| Compound | Symmetry | Method | Cell volume per atom [Å^3/atom] | lab value |
|---|---|---|---|---|
| perovskite lutetium nickelate | Pnma | r2SCAN | 10.2 | LuNiO3 (P21/c): volume = 10.31 Å³/atom (diffraction) |
| ordered Ga$_{0.25}$Al$_{0.75}$As | Pmn2$_1$ | HSE06 | 22.9 | - |
| In$_2$Al$_2$Bi$_3$As | Cmm2 | r2SCAN | 32.6 | - |
| alpha-strontium metatantalate | - | r2SCAN | 13.2 | volume = 13.12 Å³/atom (diffraction) |
| Sr$_2$Pb$_2$CePrCu$_3$O$_{10}$ | Cm | r2SCAN+U | 14.6 | - |
| CsTaO$_3$ (cesium tantalate) | P4mm | r2SCAN | 18.1 | - |
| Cs$_2$Rb$_2$Se | R$\bar{3}$m | r2SCAN | 68.8 | - |
| LuCuO$_2$ | P6$_3$/mmc | r2SCAN+U | 14.5 | - |
| AcCd2 | P6/mmm | r2SCAN | 29.9 | - |
| wurtzite magnesium selenide | - | r2SCAN+rVV10 | 26.1 | - |
| Ta$_6$C$_3$N | R$\bar{3}$ | r2SCAN | 12.7 | - |
| YTh$_2$As$_2$Se | Immm | r2SCAN+rVV10 | 25.8 | - |
| Li$_6$C$_3$Cl$_2$ | Pbca | HSE06 | 13.1 | - |
| Cs$_4$TiO$_4$ (cesium orthotitanate) | P$\bar{1}$ | r2SCAN | 25.5 | - |
| LuYSbS | R3m | rev-vdW-DF2 | 24.1 | - |
| V2O5 | C2/m | r2SCAN+U+rVV10 | 12.5 | V2O5 (Pmmn): volume = 12.80 Å³/atom (292 K, diffraction) |
| Zr$_7$N$_8$ | Fm$\bar{3}$m | r2SCAN | 12.7 | - |
| GeP$_3$ (germanium triphosphide) | R$\bar{3}$m | r2SCAN+D4 | 17.7 | volume = 17.81 Å³/atom (diffraction) |
| ScMnPt$_2$ | P4/mmm | r2SCAN | 15.9 | - |
| Hf15TiO32 | R3m | r2SCAN | 10.9 | - |
| CdGa$_4$Sb$_4$Se | R3m | HSE06+D3 | 27.7 | - |
| BeB$_2$N$_2$ | R$\bar{3}$m | r2SCAN | 7.0 | - |
| Li$_2$Ag$_4$Te$_3$ | P$\bar{3}$m1 | r2SCAN+rVV10 | 23.9 | - |
| Cu$_2$HgO$_4$ | I4$_1$/amd | r2SCAN+U | 12.4 | - |